Computed values

| Crystal | Symmetry | System | Functional | Remark | Result | observed |
|---|---|---|---|---|---|---|
| FePd | No. 166 | in the unit cell of NiFe | DFT-PBEsol | - | net spin moment 1.48 μB per atom | unstrained FePd (disordered fcc, Fm-3m): saturation moment per atom 1.5 μB (298 K, atomically disordered) |
| cubic NbKO3 | - | (001) plane strained biaxially by +3%, remaining dimensions unchanged | DFT-PBE | without LO-TO splitting | highest Γ-point phonon frequency 445 1/cm | unstrained NbKO3 (cubic, Pm-3m): highest zone-centre phonon 815 cm⁻¹ (1180 K, LO3 mode, IR reflectance) |
| zinc-blende SnC | F-43m | - | PET-OMAD-S (machine-learned potential) | - | Hill shear modulus 80.37 GPa; Young's modulus (Voigt–Reuss–Hill average) 199.4 GPa; stiffness matrix element C11 198.8 GPa; stiffness matrix element C12 92.61 GPa; stiffness matrix element C44 106.1 GPa; Poisson's ratio (Voigt–Reuss–Hill average) 0.240 | - |
| Ni3CuO2F6 | No. 14 | - | PBE+U | - | E_f -1.73 eV/atom | - |
| ScNi2 | Fd-3m | +0.5% biaxial strain in the (001) plane | DFT-PBEsol | - | D_calc 6.790 g/cm^3; mean nearest-neighbour distance 2.543 angstrom; minimum first-shell distance around Ni 2.408 angstrom; longest Ni–neighbour distance in the first coordination sphere 2.421 angstrom; out-of-plane strain ε⊥ for the (001) orientation -0.562 % | - |
| orthorhombic In2Ba2O5 | - | - | LAK | - | computed minimum direct band gap 1.650 eV | optical gap 2.94 eV (at an unstated temperature, by diffuse reflectance spectroscopy, on a polycrystal) |
| Al3IrCoNi | No. 99 | - | DFT-PBEsol | - | average volume per atom 12.2 Å^3/atom | - |
| ordered In0.5Ga0.5S | No. 186 | - | optB88-vdW | - | E_f -0.72 eV/atom | - |
| MoNi | No. 123 | - | SevenNet-0 (machine-learned potential) | without LO-TO splitting | highest Γ-point phonon frequency 219 1/cm | - |
| NiCo3C2 | No. 6 | - | DFT-PBEsol | - | electronic DOS in a window of about ±0.2 eV centered on the Fermi energy 0.612 states/eV per atom | - |
| VB2 | P63/mmc | - | DFT-PBEsol | - | average volume per atom 8.2 Å^3/atom | VB2 (P6/mmm): volume 7.82 Å³/atom (diffraction) |
| NbLaO4 | No. 13 | in the unit cell of YNbO4 | DFT-PBE | - | computed band gap 3.51 eV | NbLaO4 (C2/c): optical gap 4.35 eV (from a fit that allows for excitons, at an unstated temperature, by diffuse reflectance, on a powder) |